First-principles data

r2SCAN+rVV10 predicts that Au2Cu3NiGa2 (Amm2) has a volume of 13.5 Å³ per atom.

r²SCAN predicts that MgPd4O8 (R-3m) (+1.2% shear strain between [11-20] and [1-100]) has a mean nearest-neighbour (NN) spacing of 1.997 Å, a shortest Mg–neighbor distance in the first coordination shell of 1.923 Å and a longest Mg bond length in the first coordination shell of 2.257 Å.

MACE-MPA-0 (machine-learned potential) predicts that GeIn₂SnTe₄ (P1̄, #2) (P-1 order) has a volume of 30.4 Å³ per atom.

HSE06 predicts that VSi₄ (vanadium silicide) (Im3̄m, #229) has a density of states N(E) averaged over approximately E_F ± 0.2 eV of 0.393 states/eV per atom.

r2SCAN+D3(BJ) gives AuInF₅ (gold indium fluoride) (P4/n, #85) a crystal density of 6.463 g/cm³, a mean nearest-neighbour (NN) spacing of 2.008 Å, an a of 7.133 Å, a c-axis lattice parameter of 4.108 Å and a mean In-site bond distance (CN = 4) of 1.993 Å.

PET-OMAD-S (machine-learned potential) predicts that CaZrN2 (Imma) has an E_form of -1.57 eV/atom.

HSE12s gives Tl₂LiMnH₆ (thallium lithium manganese hydride) (P3̄m1, #164) (at 6 GPa) a highest spin moment of any atom of 1.748 μ_B.

BEEF-vdW gives BeCd₃S₃Te (Amm2, #38) an E_form of -0.63 eV/atom.

EAM (force field) predicts that Zr₂FeNi₉ intermetallic (P4/mmm, #123) has a min. optical phonon freq. at Γ (imag. as negative) of 85.02 cm⁻¹.

LDA gives aluminium (Al) (P6/mmm, #191) a density of states N(E) averaged over approximately E_F ± 0.2 eV of 0.503 states/eV per atom.

revTPSS gives TiCo₄Cu intermetallic (F4̄3m, #216) (remark: doubtful: it includes the strain energy of another functional's geometry) an E_form of -0.08 eV/atom.

optB88-vdW predicts that CuAlBr4 (I-4) (remark: doubtful: it relaxed to a cell whose proportions differ from the given one's by over 8%) has a calculated VBM–CBM gap of 2.33 eV. Experiment gives CuAlBr4 (P-42c) an optical gap of 4.39 eV (powder, diffuse reflectance onset).